C18H10Cl2O2S2 (P-1), -3.6% uniaxial strain along [100] / HISS / theoretical band-gap energy 2.2 eV [experimental value: unstrained C18H10Cl2O2S2 (P-1): optical gap = 2.08 eV (295 K, optical spectroscopy)]